Computed values

| crystal | space group | system | experiment | functional | volume [Å³ per atom] |
|---|---|---|---|---|---|
| NiCuAl | P3m1 | +2.4% biaxial strain in the (10-10) plane | - | DFT-PBEsol | 12.4 |
| Sn2S3Te | C2 | at 1 GPa | - | DFT-PBEsol | 27.9 |
| rutile SnO2 | P42/mnm | -2% uniaxial strain along [001] | unstrained SnO2 (P42/mnm): volume 11.97 Å³/atom (diffraction) | DFT-PBEsol | 12.1 |
| C₂HfSc | No. 166 | - | - | DFT-PBEsol | 12.3 |
| O₇Pb₃Zr₂ | No. 139 | - | - | DFT-r2SCAN | 15.1 |
| CsHSO4 | P21/c | -1.6% uniaxial strain along [100] | unstrained CsHSO4 (P21/c): volume 16.35 Å³/atom (diffraction) | SevenNet-0 (machine-learned potential) | 17.4 |
| Li7Ag2N3 | R-3m | - | - | DFT (LDA) | 11.1 |
| BrCs₂I | No. 225 | biaxially strained by -1.6% in the (001) plane | - | SevenNet-0 (machine-learned potential) | 46.3 |
| CuGd₂O₄ | No. 139 | - | volume 12.85 Å³/atom (diffraction) | DFT-PBEsol | 12.5 |
| CdClCsI₂ | No. 47 | - | - | DFT-PBE | 39.3 |
| double perovskite Cs2AgInBr6 | Fm-3m | at 1.5 GPa | - | DFT-PBE | 33.7 |
| HfTi2VO8 | P2 | +0.8% biaxial strain in the (010) plane | - | DFT-PBEsol | 10.6 |
| SiO2 | P213 | - | volume 15.29 Å³/atom (diffraction) | PET-OMAD-S+D3(BJ) (machine-learned potential) | 14.2 |
| B₂Ir₃La | No. 191 | - | volume 13.82 Å³/atom (diffraction) | DFT-PBEsol | 13.7 |
| MoSSe₃W | No. 156 | ε_[112̄0] = +1.6%, uniaxial | - | GFN1-xTB (tight binding) | 19.0 |
| WTi4C5 | R-3m | +1.2% uniaxial strain along [0001] | - | PET-OMat-S (machine-learned potential) | 10.3 |
| AlO₆ScY₂ | No. 187 | - | - | MACE-MPA-0 (machine-learned potential) | 13.0 |
| L12 Pt3Mn | Pm-3m | - | volume 14.80 Å³/atom (diffraction) | DFT-PBE | 15.1 |
| Co₁₂Nb₃Ta | No. 25 | ε_[010] = -1.2%, uniaxial | - | DFT-PBEsol | 11.5 |
| Mg2CdHg3O6 | R3 | +2% biaxial strain in the (0001) plane | - | DFT-PBEsol | 15.4 |
| NbSeTe | No. 156 | - | - | PBE+D3(BJ) | 23.0 |
| Ga₄SeTe₃ | No. 156 | ε_[0001] = +1%, uniaxial | - | r2SCAN+D3(BJ) | 29.2 |
| AgCuF₆V | No. 102 | - | - | PBE+U | 13.7 |
| Al₂AsBSb₂ | No. 8 | - | - | DFT-PBEsol | 23.0 |
| GaInSb₂ | No. 156 | - | - | MACE-MPA-0 (machine-learned potential) | 32.9 |
| Be3ZnO4 | Amm2 | - | - | MACE-MPA-0 (machine-learned potential) | 8.7 |
| Mo₂N₆Nb₃Zr | No. 156 | biaxially strained by -1.2% in the (0001) plane | - | PET-OMAD-S (machine-learned potential) | 10.4 |
| CsBa2PI2 | P-6m2 | - | - | LAK | 45.5 |
| BeHg₃S₃Se | No. 160 | - | - | DFT-PBEsol | 23.3 |
| YScGaN3 | P3m1 | -2% biaxial strain in the (0001) plane | - | DFT-PBE | 11.6 |
| CHf₄N₃ | No. 65 | - | - | DFT-r2SCAN | 11.7 |
| Fe₆NiPd | No. 123 | biaxially strained by -1.5% in the (001) plane | - | DFT-PBEsol | 11.7 |